| crystal | space group | case | method | result | experimental value |
|---|---|---|---|---|---|
| Pr₄Ni₃Ga | Pmm2, no. 25 | - | DFT (r2SCAN) | density ρ 7.19 g/cm3; decomposition energy ΔEd (compound minus competing phases) 21 meV atom⁻¹; Fermi-level density of states 0.72 per eV per atom | - |
| PbFCl-type barium fluoride bromide | - | - | hybrid DFT (HSE06) | formation energy from the elements -3.3 eV atom⁻¹ | - |
| Na₃Lu(PO₄)₂ | Pnnm, no. 58 | - | r2SCAN0 | calculated Eg 7.9 eV | - |
| KNb₄O₅F | P4/mmm, no. 123 | - | G0W0@r2SCAN | G0W0/r2SCAN relative band narrowing at EF -2 %; occupied bandwidth from G₀W₀ on top of r²SCAN 8.87 eV; G_0W_0(r²SCAN) QP spectral weight Z at the Fermi energy 0.634 | - |
| RhAs | Pnma | - | DFT (LDA) | atomic volume 15 Å³ per atom | volume 15.09 Å³/atom (diffraction) |
| magnesium zirconium trioxide | R-3, no. 148 | temperature: 900, bands: hse06, carriers: holes, doping: 19 | strained cells' levels (r2SCAN, without spin-orbit coupling) | deformation potential constant for holes 2.2 eV | - |
| Mg₂BN₂Br | C2/c, no. 15 | - | hybrid DFT (HSE06) | calculated direct band gap 5.10 eV; calculated Eg (with SOC) 4.62 eV; density ρ 3.00 g/cm3; decomposition energy ΔEd (compound minus competing phases) 31 meV atom⁻¹ | Mg2BN2Br (monoclinic): density 3.004 g/cm³ (powder, X-ray density) |
| calcium monoaluminate(102) | P2₁/m, no. 11 | - | r2SCAN+rVV10 | specific surface energy 1.5 J/m² | - |
| Hf₄ZrN₄ | I4/m, no. 87 | - | DFT (r2SCAN) | K0 238 GPa | - |
| BaGaGe | P6₃/mmc, no. 194 | - | rev-vdW-DF2 | density ρ 5.56 g/cm3; decomposition energy ΔEd (compound minus competing phases) -10 meV atom⁻¹; Fermi-level density of states 0.52 per eV per atom | - |
| tetragonal lead titanium oxide | - | - | G0W0@r2SCAN, with spin-orbit coupling where it matters, at 300 K | n-type DOS effective mass md* at the G₀W₀ level 2.59 mₑ | - |
| Li2ZnGeO4 | Pc | - | r2SCAN+rVV10 | K0 94 GPa | - |